Hf3SnS5Se3 (P3m1); PET-OMAD-S+D3(BJ) (machine-learned potential) (remark: without LO-TO splitting); highest phonon wavenumber at q = 0 (without LO–TO splitting) 326 cm^-1
Sn5SSe3Te (I4mm), -2% uniaxial strain along [001]; PBEsol; calculated bandgap energy 0.00 eV
cubic BaNbO3, at 3 GPa; PET-MAD-S 1.6 (machine-learned potential); average volume per atom 13.6 Å³ per atom; vs measured: BaNbO3 (Pm-3m) at ambient pressure: volume = 13.18 Å³/atom (diffraction)
chalcopyrite MgGeAs2, at 2 GPa; AK13; orientationally averaged effective hole mass (harmonic average) 0.316 m_0
C18H12N2Se2 (P-1); r2SCAN+D3(BJ) (remark: doubtful: it relaxed to a cell whose proportions differ from the given one's by over 8%); average volume per atom 10.7 Å³ per atom
Zr5S4 (I4/m); PBEsol; calculated bandgap energy 0.00 eV
Ni (Im-3m); PBEsol; crystallographic density Dx 9.324 g cm⁻³; average nearest-neighbor distance ⟨dNN⟩ 2.386 angstrom; cell parameter a 2.755 angstrom; Ni-site bond length averaged over the 8 nearest neighbours 2.386 angstrom; vs measured: Ni (bcc, Im-3m): a = 2.82 Å (film, for GaAs(001), epitaxial on GaAs(001), grown at 170 K); Ni (ccp, Fm-3m): density = 8.908 g/cm³ (293 K)
PdNi6Ag3Sn2 (P-3m1), on the lattice of PdNi6Cu3Sn2; PBEsol; density of states N(E) averaged over approximately EF ± 0.4 eV 0.652 states/eV per atom
ZrPt7 (Fm-3m); PET-OMAD-S (machine-learned potential); longitudinal wave velocity of the polycrystalline aggregate 4.199 km/s; polycrystalline shear wave velocity 1.994 km/s; Debye temperature ΘD from the average sound velocity 268.2 K
W2AlC (P63/mmc), +2.25% shear strain between [11-20] and [0001]; r²SCAN; average nearest-neighbor distance ⟨dNN⟩ 2.272 angstrom; minimum first-shell distance around Al 2.741 angstrom; longest Al bond length in the first coordination shell 2.983 angstrom
Sr2Mg2SiGe (Pmc21); r2SCAN+D3(BJ); ΔEf -0.56 eV/atom
MoCr4Al (F-43m); MGGAC; density of states N(E) averaged over approximately EF ± 0.2 eV 0.536 states/eV per atom
MgSbTe2Cl (C2/m); r²SCAN; orientationally averaged effective hole mass (harmonic average) 0.450 m_0; Hill-averaged shear modulus GH 14.62 GPa; aggregate Young's modulus Y (VRH) 36.03 GPa; Poisson's ratio (Hill) 0.232; longitudinal wave velocity of the polycrystalline aggregate 3.003 km/s
ScHf2Ru9 (R-3m), on the lattice of ScHf2Fe9; r²SCAN; density of states N(E) averaged over approximately EF ± 0.4 eV 1.006 states/eV per atom
MnZn2InN (P4/mmm), on the lattice of MnCo2InN; BLYP; net magnetization 0.43 μB per atom
MgBeZn2O4 (I-42m); HSE06; ΔEf -2.14 eV/atom